{"compound": "rhombohedral lithium cerium oxide Li8CeO6", "space_group": "R-3, no. 148", "method": "r²SCAN", "off-diagonal share of the lattice thermal conductivity at 300 K from r2SCAN Boltzmann transport [%]": 25, "lattice thermal conductivity anisotropy κ_max/κ_min at 300 K (r2SCAN)": 1.0, "minimum over directions of the r2SCAN lattice thermal conductivity (LTC) at 300 K [W/m·K]": 3.11, "mode-averaged phonon linewidth normalized by frequency at 300 K with the r2SCAN meta-GGA [%]": 7.6, "lattice thermal conductivity along the most conductive direction at 300 K (BTE, r2SCAN) [W/m·K]": 3.20, "thermal-conductivity-weighted median phonon mean free path at 300 K from r2SCAN BTE calculations [nm]": 26.2}
{"compound": "rhombohedral Na5BrCl4", "space_group": "R-3m, no. 166", "method": "Boltzmann equation in r2SCAN", "off-diagonal share of the lattice thermal conductivity at 300 K from r2SCAN Boltzmann transport [%]": 13, "Tr(κL)/3 (r2SCAN, T = 300 K) [W/m·K]": 2.54, "ratio of κL in the most conductive direction to that in the least conductive at 300 K (Boltzmann transport, r²SCAN)": 1.43, "lowest directional κL at 300 K (r2SCAN, phonon BTE) [W/m·K]": 1.97, "mean relative phonon linewidth at 300 K (BTE, r2SCAN) [%]": 3.9}
{"compound": "DyNiSb", "space_group": "F-43m", "method": "Boltzmann equation in r2SCAN", "off-diagonal share of the lattice thermal conductivity at 300 K from r2SCAN Boltzmann transport [%]": 1, "Tr(κL)/3 (r2SCAN, T = 300 K) [W/m·K]": 9.32, "ratio of κL in the most conductive direction to that in the least conductive at 300 K (Boltzmann transport, r²SCAN)": 1.00, "lowest directional κL at 300 K (r2SCAN, phonon BTE) [W/m·K]": 9.32, "mean relative phonon linewidth at 300 K (BTE, r2SCAN) [%]": 1.0}
{"compound": "tetragonal barium strontium copper oxide BaSr3Cu8O16", "space_group": "P-4, no. 81", "method": "Boltzmann equation in r2SCAN", "off-diagonal share of the lattice thermal conductivity at 300 K from r2SCAN Boltzmann transport [%]": 5, "κl,avg (300 K, phonon BTE, r2SCAN) [W/m·K]": 8.98, "lattice thermal conductivity anisotropy κ_max/κ_min at 300 K (r2SCAN)": 1.0, "minimum over directions of the r2SCAN lattice thermal conductivity (LTC) at 300 K [W/m·K]": 8.88, "mode-averaged phonon linewidth normalized by frequency at 300 K with the r2SCAN meta-GGA [%]": 1.4}
{"compound": "rhabdophane-type neodymium phosphate", "method": "Boltzmann equation in r2SCAN", "off-diagonal share of the lattice thermal conductivity at 300 K from r2SCAN Boltzmann transport [%]": 5, "Tr(κL)/3 (r2SCAN, T = 300 K) [W/m·K]": 4.8, "ratio of κL in the most conductive direction to that in the least conductive at 300 K (Boltzmann transport, r²SCAN)": 1.80, "lowest directional κL at 300 K (r2SCAN, phonon BTE) [W/m·K]": 3.78, "mode-averaged phonon linewidth normalized by frequency at 300 K with the r2SCAN meta-GGA [%]": 1.5, "experiment": "NdPO4 (P21/c): thermal conductivity = 4.4 W/(m K) (polycrystal, 323 K)"}
{"compound": "Nb3SbS6", "space_group": "P63/mcm", "method": "Boltzmann equation in r2SCAN", "off-diagonal share of the lattice thermal conductivity at 300 K from r2SCAN Boltzmann transport [%]": 2, "κl,avg (300 K, phonon BTE, r2SCAN) [W/m·K]": 7.04}
{"compound": "monoclinic lithium lanthanum oxide LiLaO2", "space_group": "P2_1/c, no. 14", "method": "r²SCAN", "off-diagonal share of the lattice thermal conductivity at 300 K from r2SCAN Boltzmann transport [%]": 21, "ratio of κL in the most conductive direction to that in the least conductive at 300 K (Boltzmann transport, r²SCAN)": 1.27, "lowest directional κL at 300 K (r2SCAN, phonon BTE) [W/m·K]": 2.38, "mean relative phonon linewidth at 300 K (BTE, r2SCAN) [%]": 6.6, "lattice thermal conductivity along the most conductive direction at 300 K (BTE, r2SCAN) [W/m·K]": 3.04, "thermal-conductivity-weighted median phonon mean free path at 300 K from r2SCAN BTE calculations [nm]": 18.4}
{"compound": "ErInO3", "space_group": "P63cm", "method": "Boltzmann equation in r2SCAN", "off-diagonal share of the lattice thermal conductivity at 300 K from r2SCAN Boltzmann transport [%]": 5, "Tr(κL)/3 (r2SCAN, T = 300 K) [W/m·K]": 10.6, "ratio of κL in the most conductive direction to that in the least conductive at 300 K (Boltzmann transport, r²SCAN)": 1.15, "lowest directional κL at 300 K (r2SCAN, phonon BTE) [W/m·K]": 10.11, "mode-averaged phonon linewidth normalized by frequency at 300 K with the r2SCAN meta-GGA [%]": 1.9}
{"compound": "Cu3N", "space_group": "Pm-3m", "method": "r²SCAN", "off-diagonal share of the lattice thermal conductivity at 300 K from r2SCAN Boltzmann transport [%]": 2, "ratio of κL in the most conductive direction to that in the least conductive at 300 K (Boltzmann transport, r²SCAN)": 1.00, "average lattice thermal conductivity κL at 300 K without isotope scattering (Boltzmann transport equation, r2SCAN) [W/m·K]": 9.58, "4ph scattering rate Γ_4ph normalised by the total rate for heat-carrying modes at 300 K (BTE with r2SCAN force constants) [%]": 22}
{"compound": "beta-LaSc3(BO3)4", "space_group": "R32", "method": "r²SCAN", "off-diagonal share of the lattice thermal conductivity at 300 K from r2SCAN Boltzmann transport [%]": 23, "lattice thermal conductivity anisotropy κ_max/κ_min at 300 K (r2SCAN)": 1.1, "minimum over directions of the r2SCAN lattice thermal conductivity (LTC) at 300 K [W/m·K]": 2.57, "mode-averaged phonon linewidth normalized by frequency at 300 K with the r2SCAN meta-GGA [%]": 2.8, "lattice thermal conductivity along the most conductive direction at 300 K (BTE, r2SCAN) [W/m·K]": 2.79, "thermal-conductivity-weighted median phonon mean free path at 300 K from r2SCAN BTE calculations [nm]": 4.8}
{"compound": "trirutile magnesium bismuthate", "method": "Boltzmann equation in r2SCAN", "off-diagonal share of the lattice thermal conductivity at 300 K from r2SCAN Boltzmann transport [%]": 2, "Tr(κL)/3 (r2SCAN, T = 300 K) [W/m·K]": 13.2, "ratio of κL in the most conductive direction to that in the least conductive at 300 K (Boltzmann transport, r²SCAN)": 1.01, "lowest directional κL at 300 K (r2SCAN, phonon BTE) [W/m·K]": 13.14, "mean relative phonon linewidth at 300 K (BTE, r2SCAN) [%]": 1.2}
{"compound": "monoclinic dibarium trisilicate (Ba2Si3O8)", "space_group": "P2_1/c, no. 14", "method": "Boltzmann equation in r2SCAN", "off-diagonal share of the lattice thermal conductivity at 300 K from r2SCAN Boltzmann transport [%]": 26, "mode-averaged phonon linewidth normalized by frequency at 300 K with the r2SCAN meta-GGA [%]": 3.0}
{"compound": "hexagonal beryllium tungsten nitride Be3WN4", "space_group": "P6_3mc, no. 186", "method": "Boltzmann equation in r2SCAN", "off-diagonal share of the lattice thermal conductivity at 300 K from r2SCAN Boltzmann transport [%]": 2, "Tr(κL)/3 (r2SCAN, T = 300 K) [W/m·K]": 23.6, "ratio of κL in the most conductive direction to that in the least conductive at 300 K (Boltzmann transport, r²SCAN)": 1.22, "lowest directional κL at 300 K (r2SCAN, phonon BTE) [W/m·K]": 22.01, "mean relative phonon linewidth at 300 K (BTE, r2SCAN) [%]": 0.7}
{"compound": "tetragonal lithium nitridotungstate (Li6WN4)", "space_group": "P4_2/nmc, no. 137", "method": "Boltzmann equation in r2SCAN", "off-diagonal share of the lattice thermal conductivity at 300 K from r2SCAN Boltzmann transport [%]": 6, "Tr(κL)/3 (r2SCAN, T = 300 K) [W/m·K]": 9.3, "ratio of κL in the most conductive direction to that in the least conductive at 300 K (Boltzmann transport, r²SCAN)": 1.01, "lowest directional κL at 300 K (r2SCAN, phonon BTE) [W/m·K]": 9.24, "mean relative phonon linewidth at 300 K (BTE, r2SCAN) [%]": 1.6}
{"compound": "tetragonal barium neodymium sulfide BaNd2S4", "space_group": "I-42d, no. 122", "method": "Boltzmann equation in r2SCAN", "off-diagonal share of the lattice thermal conductivity at 300 K from r2SCAN Boltzmann transport [%]": 16, "κl,avg (300 K, phonon BTE, r2SCAN) [W/m·K]": 1.29, "lattice thermal conductivity anisotropy κ_max/κ_min at 300 K (r2SCAN)": 1.0, "minimum over directions of the r2SCAN lattice thermal conductivity (LTC) at 300 K [W/m·K]": 1.27, "mode-averaged phonon linewidth normalized by frequency at 300 K with the r2SCAN meta-GGA [%]": 3.0}
{"compound": "monoclinic sodium silver tin oxide Na3AgSn2O6", "space_group": "C2/m, no. 12", "method": "r²SCAN", "off-diagonal share of the lattice thermal conductivity at 300 K from r2SCAN Boltzmann transport [%]": 14, "ratio of κL in the most conductive direction to that in the least conductive at 300 K (Boltzmann transport, r²SCAN)": 1.93, "lowest directional κL at 300 K (r2SCAN, phonon BTE) [W/m·K]": 1.77, "mode-averaged phonon linewidth normalized by frequency at 300 K with the r2SCAN meta-GGA [%]": 3.8, "lattice thermal conductivity along the most conductive direction at 300 K (BTE, r2SCAN) [W/m·K]": 3.41, "thermal-conductivity-weighted median phonon mean free path at 300 K from r2SCAN BTE calculations [nm]": 12.5}
{"compound": "cubic lithium barium fluoride (LiBaF3)", "space_group": "Pm-3m, no. 221", "method": "r²SCAN", "off-diagonal share of the lattice thermal conductivity at 300 K from r2SCAN Boltzmann transport [%]": 10, "ratio of κL in the most conductive direction to that in the least conductive at 300 K (Boltzmann transport, r²SCAN)": 1.00, "lowest directional κL at 300 K (r2SCAN, phonon BTE) [W/m·K]": 3.23, "mean relative phonon linewidth at 300 K (BTE, r2SCAN) [%]": 4.9, "lattice thermal conductivity along the most conductive direction at 300 K (BTE, r2SCAN) [W/m·K]": 3.23, "thermal-conductivity-weighted median phonon mean free path at 300 K from r2SCAN BTE calculations [nm]": 5.4}
{"compound": "orthorhombic lithium neodymium titanium oxide LiNdTi2O6", "space_group": "Pmc2_1, no. 26", "method": "Boltzmann equation in r2SCAN", "off-diagonal share of the lattice thermal conductivity at 300 K from r2SCAN Boltzmann transport [%]": 15, "Tr(κL)/3 (r2SCAN, T = 300 K) [W/m·K]": 4.31, "ratio of κL in the most conductive direction to that in the least conductive at 300 K (Boltzmann transport, r²SCAN)": 1.04, "lowest directional κL at 300 K (r2SCAN, phonon BTE) [W/m·K]": 4.24, "mean relative phonon linewidth at 300 K (BTE, r2SCAN) [%]": 2.7}
{"compound": "Li2B2Se5", "space_group": "C2/c", "method": "r²SCAN", "off-diagonal share of the lattice thermal conductivity at 300 K from r2SCAN Boltzmann transport [%]": 5, "ratio of κL in the most conductive direction to that in the least conductive at 300 K (Boltzmann transport, r²SCAN)": 1.37, "4ph scattering rate Γ_4ph normalised by the total rate for heat-carrying modes at 300 K (BTE with r2SCAN force constants) [%]": 9}
{"compound": "monoclinic iridium antimonide IrSb2", "space_group": "P2_1/c, no. 14", "method": "Boltzmann equation in r2SCAN", "off-diagonal share of the lattice thermal conductivity at 300 K from r2SCAN Boltzmann transport [%]": 0.0, "κl,avg (300 K, phonon BTE, r2SCAN) [W/m·K]": 18.29}
{"compound": "half-Heusler VRuSb", "space_group": "F-43m, no. 216", "method": "r²SCAN", "off-diagonal share of the lattice thermal conductivity at 300 K from r2SCAN Boltzmann transport [%]": 0.0, "ratio of κL in the most conductive direction to that in the least conductive at 300 K (Boltzmann transport, r²SCAN)": 1.00, "lowest directional κL at 300 K (r2SCAN, phonon BTE) [W/m·K]": 16.76, "mean relative phonon linewidth at 300 K (BTE, r2SCAN) [%]": 0.6, "lattice thermal conductivity along the most conductive direction at 300 K (BTE, r2SCAN) [W/m·K]": 16.76, "thermal-conductivity-weighted median phonon mean free path at 300 K from r2SCAN BTE calculations [nm]": 65.3}
{"compound": "monoclinic hafnium titanate (HfTiO4)", "space_group": "C2/c, no. 15", "method": "Boltzmann equation in r2SCAN", "off-diagonal share of the lattice thermal conductivity at 300 K from r2SCAN Boltzmann transport [%]": 8, "Tr(κL)/3 (r2SCAN, T = 300 K) [W/m·K]": 6.59, "ratio of κL in the most conductive direction to that in the least conductive at 300 K (Boltzmann transport, r²SCAN)": 1.42, "lowest directional κL at 300 K (r2SCAN, phonon BTE) [W/m·K]": 5.50, "mode-averaged phonon linewidth normalized by frequency at 300 K with the r2SCAN meta-GGA [%]": 2.4}
{"compound": "CaIr2P2", "space_group": "P3221", "method": "r²SCAN", "off-diagonal share of the lattice thermal conductivity at 300 K from r2SCAN Boltzmann transport [%]": 3, "ratio of κL in the most conductive direction to that in the least conductive at 300 K (Boltzmann transport, r²SCAN)": 1.63, "lowest directional κL at 300 K (r2SCAN, phonon BTE) [W/m·K]": 4.05, "mean relative phonon linewidth at 300 K (BTE, r2SCAN) [%]": 1.0, "lattice thermal conductivity along the most conductive direction at 300 K (BTE, r2SCAN) [W/m·K]": 6.62, "thermal-conductivity-weighted median phonon mean free path at 300 K from r2SCAN BTE calculations [nm]": 53.6}
{"compound": "tetragonal Cu3Ga3SiSe8", "space_group": "P-4, no. 81", "method": "Boltzmann equation in r2SCAN", "off-diagonal share of the lattice thermal conductivity at 300 K from r2SCAN Boltzmann transport [%]": 2, "Tr(κL)/3 (r2SCAN, T = 300 K) [W/m·K]": 6, "ratio of κL in the most conductive direction to that in the least conductive at 300 K (Boltzmann transport, r²SCAN)": 1.13, "lowest directional κL at 300 K (r2SCAN, phonon BTE) [W/m·K]": 5.72, "mean relative phonon linewidth at 300 K (BTE, r2SCAN) [%]": 1.6}
{"compound": "hexagonal lanthanum oxysulfide", "space_group": "P-3m1, no. 164", "system": "temperature: 300", "method": "r²SCAN", "off-diagonal share of the lattice thermal conductivity at 300 K from r2SCAN Boltzmann transport [%]": 1, "4ph scattering rate Γ_4ph normalised by the total rate for heat-carrying modes at 300 K (BTE with r2SCAN force constants) [%]": 4}
{"compound": "orthorhombic lithium aluminum selenide (LiAlSe2)", "space_group": "Pna2_1, no. 33", "method": "Boltzmann equation in r2SCAN", "off-diagonal share of the lattice thermal conductivity at 300 K from r2SCAN Boltzmann transport [%]": 1, "Tr(κL)/3 (r2SCAN, T = 300 K) [W/m·K]": 9.17, "ratio of κL in the most conductive direction to that in the least conductive at 300 K (Boltzmann transport, r²SCAN)": 1.16, "lowest directional κL at 300 K (r2SCAN, phonon BTE) [W/m·K]": 8.55, "mean relative phonon linewidth at 300 K (BTE, r2SCAN) [%]": 1.2}
{"compound": "δ-lithium aluminate", "method": "r²SCAN", "off-diagonal share of the lattice thermal conductivity at 300 K from r2SCAN Boltzmann transport [%]": 4, "lattice thermal conductivity anisotropy κ_max/κ_min at 300 K (r2SCAN)": 1.1, "minimum over directions of the r2SCAN lattice thermal conductivity (LTC) at 300 K [W/m·K]": 19.62, "mode-averaged phonon linewidth normalized by frequency at 300 K with the r2SCAN meta-GGA [%]": 4.4, "lattice thermal conductivity along the most conductive direction at 300 K (BTE, r2SCAN) [W/m·K]": 21.10, "thermal-conductivity-weighted median phonon mean free path at 300 K from r2SCAN BTE calculations [nm]": 106.6}
{"compound": "tetragonal rubidium lithium zinc sulfide RbLiZnS2", "space_group": "I-4m2, no. 119", "method": "r²SCAN", "off-diagonal share of the lattice thermal conductivity at 300 K from r2SCAN Boltzmann transport [%]": 2, "ratio of κL in the most conductive direction to that in the least conductive at 300 K (Boltzmann transport, r²SCAN)": 2.09, "lowest directional κL at 300 K (r2SCAN, phonon BTE) [W/m·K]": 1.66, "mean relative phonon linewidth at 300 K (BTE, r2SCAN) [%]": 1.9, "lattice thermal conductivity along the most conductive direction at 300 K (BTE, r2SCAN) [W/m·K]": 3.46, "thermal-conductivity-weighted median phonon mean free path at 300 K from r2SCAN BTE calculations [nm]": 15.3}
{"compound": "orthorhombic cadmium titanate (CdTiO3)", "space_group": "Pna2_1, no. 33", "method": "Boltzmann equation in r2SCAN", "off-diagonal share of the lattice thermal conductivity at 300 K from r2SCAN Boltzmann transport [%]": 31, "Tr(κL)/3 (r2SCAN, T = 300 K) [W/m·K]": 3.3, "ratio of κL in the most conductive direction to that in the least conductive at 300 K (Boltzmann transport, r²SCAN)": 1.29, "lowest directional κL at 300 K (r2SCAN, phonon BTE) [W/m·K]": 2.85, "mean relative phonon linewidth at 300 K (BTE, r2SCAN) [%]": 4.9}
{"compound": "tetragonal lanthanum palladium oxide La2Pd2O5", "space_group": "P4_2/m, no. 84", "method": "Boltzmann equation in r2SCAN", "off-diagonal share of the lattice thermal conductivity at 300 K from r2SCAN Boltzmann transport [%]": 4, "κl,avg (300 K, phonon BTE, r2SCAN) [W/m·K]": 8.42, "ratio of κL in the most conductive direction to that in the least conductive at 300 K (Boltzmann transport, r²SCAN)": 1.40, "lowest directional κL at 300 K (r2SCAN, phonon BTE) [W/m·K]": 7.43, "mean relative phonon linewidth at 300 K (BTE, r2SCAN) [%]": 1.1, "lattice contribution to the thermal conductivity κ_lat (300 K, 20 nm grains, r2SCAN) [W/m·K]": 2.9}
{"compound": "SrZrO3", "space_group": "Pnma", "method": "Boltzmann equation in r2SCAN", "off-diagonal share of the lattice thermal conductivity at 300 K from r2SCAN Boltzmann transport [%]": 15, "κl,avg (300 K, phonon BTE, r2SCAN) [W/m·K]": 3.84, "ratio of κL in the most conductive direction to that in the least conductive at 300 K (Boltzmann transport, r²SCAN)": 1.07, "lowest directional κL at 300 K (r2SCAN, phonon BTE) [W/m·K]": 3.72, "mean relative phonon linewidth at 300 K (BTE, r2SCAN) [%]": 3.1, "lattice contribution to the thermal conductivity κ_lat (300 K, 20 nm grains, r2SCAN) [W/m·K]": 2.2, "experiment": "thermal conductivity = 0.0226 W/(cm K) (ceramic, 298.2 K, 88% dense)"}
{"compound": "CaRh2O4", "space_group": "Pnma", "method": "Boltzmann equation in r2SCAN", "off-diagonal share of the lattice thermal conductivity at 300 K from r2SCAN Boltzmann transport [%]": 3, "κl,avg (300 K, phonon BTE, r2SCAN) [W/m·K]": 14.23, "ratio of κL in the most conductive direction to that in the least conductive at 300 K (Boltzmann transport, r²SCAN)": 3.49, "lowest directional κL at 300 K (r2SCAN, phonon BTE) [W/m·K]": 7.31, "mean relative phonon linewidth at 300 K (BTE, r2SCAN) [%]": 1.2, "lattice contribution to the thermal conductivity κ_lat (300 K, 20 nm grains, r2SCAN) [W/m·K]": 5.6}